First-principles data

When In1 N2 Y3 (No. 194) is calculated with HSE06 (on a learned potential's structures, which DFT didn't relax again where its forces were small, with any size correction from that potential's own relaxations, and in HSE06's lattice), the migration barrier for interstitial Cu along the easiest path, by HSE06 is 0.762 eV.
We ran PBEsol on Ba1 La1 Pd2 Sb2 (No. 164) and found that its volume is 26.9 Å³ per atom.
Experiment gives Cd1 Ge1 Se4 Tl2 (I-42m) a band gap of 1.71 eV (tetragonal). We ran QSGW on Cd1 Ge1 Se4 Tl2 (No. 121) and found that its least direct gap by QSGW is 1.92 eV.
When SrAl2SiO3N2 (P212121) is calculated with a search for hops corrected in HSE06 (with a learned potential, which alone relaxed some or all structures), the migration barrier for interstitial Cu along the easiest path, by HSE06 is 1.132 eV.
When Sr3Si2As4 (C2/c) is calculated with r2SCAN, the electronic permittivity by r2SCAN is 8.35.
We ran r2SCAN on F10 Mg3 Rb4 (No. 139) and found that its net moment is 0.00 μB per atom.
When K1 Li12 Na3 O16 Si4 (No. 87) is calculated with r2SCAN, the bulk modulus is 77 GPa.
When Sb on Ge's site in PdGeS3 (C2/m) is calculated with the study of a defect (r2SCAN+rVV10, against HSE06's band edges), the defect's formation energy in mid-gap, under the growth that favours it is 1.09 eV.
We ran r2SCAN+U+rVV10 on the (021) face of O8 Pd1 Sc4 (No. 65) (remark: perhaps lowered by a distortion) and found that its surface energy is 0.58 J/m².
We ran r2SCAN on Co1 Ge1 La1 N1 (No. 129) and found that its bulk modulus is 62 GPa.
When a dilute W dopant in Ge1 Si3 Ti2 (No. 20) is calculated with r2SCAN, the heat of solution of W is -0.76 eV, the heat of solution of W at saturation is 0.08 eV and the change of volume by one atom of W is -3.3 Å³.
When the (100) face of Cd1 K1 Pr1 Te3 (No. 63) is calculated with r2SCAN (remark: on (100), nearest to Cd and Te), the barrier to splitting gaseous H2 in r2SCAN is 1.16 eV, the barrier to splitting adsorbed H2 in r2SCAN is 1.30 eV, the transition-state energy for splitting H2 in r2SCAN is 1.16 eV and the energy of H2's fragments side by side in r2SCAN is 0.93 eV.
We ran r2SCAN+rVV10 on the (001) face of Co1 La3 Sn7 (No. 38) (no spin) and found that its surface energy is 0.90 J/m².
When Hg5 Pd1 Pr1 (No. 123) is calculated with r2SCAN, the shear modulus is 17 GPa and the Young's modulus is 48 GPa.
When Te on the In site in In1 Si1 Te3 (No. 162) is calculated with a hydrogen-like model (on r2SCAN+rVV10's band mass) (remark: a hydrogen-like estimate), the defect's donor level by HSE06, below the conduction-band bottom is 0.02 eV and the defect's deepest level by HSE06, from the nearer band edge is 0.02 eV.
When perovskite SrGeO<sub>3</sub> is calculated with HSE06 (on a learned potential's structures, which DFT didn't relax again where its forces were small, with any size correction from that potential's own relaxations, and in HSE06's lattice), the migration barrier for interstitial H along the easiest path, by HSE06 is 0.293 eV.
When Al32 Ge15 S16 Sn1 (No. 81) is calculated with r2SCANh, the volume is 22.0 Å³ per atom.
We ran r2SCAN+rVV10 on NaAsF6 (R-3) and found that its energy of formation is -2.62 eV per atom.
We ran r2SCAN+rVV10 on cubic double perovskite Sr<sub>2</sub>AlSbO<sub>6</sub> and found that its electrons' distance to the next band at their edge is 2.86 eV, its holes' least distance to the next band, among the states near their edge is 0.00 eV, its hole mass in the lightest direction is 1.69 mₑ, its hole mass in the heaviest direction is 1.69 mₑ, its distance from the holes' edge to the other spin's is 0.00 eV and its holes' distance to the next band at their edge is 0.00 eV.
When the (111) surface of ScZr3Co2 (Fd-3m) is calculated with r2SCAN (remark: on the Zr3Co side of (111), nearest to Zr), the barrier to splitting adsorbed H2 in r2SCAN is 0.00 eV and the transition-state energy for splitting H2 in r2SCAN is -0.30 eV.
We ran r2SCAN on the (001) face of Ge2 W1 (No. 139) and found that its surface energy is 1.67 J/m².
We ran r2SCAN on Al1 Cu1 S4 Zn2 (No. 121) and found that its volume is 19.0 Å³ per atom.
In the lab, Cu1 O4 Rh2 (I41/amd) shows a volume of 10.76 Å³/atom (295 K, diffraction). When Cu1 O4 Rh2 (No. 141) is calculated with r2SCAN, the volume is 10.9 Å³ per atom.
When weberite Sr<sub>2</sub>Sb<sub>2</sub>O<sub>7</sub> is calculated with r2SCAN+rVV10, the bulk modulus is 153 GPa.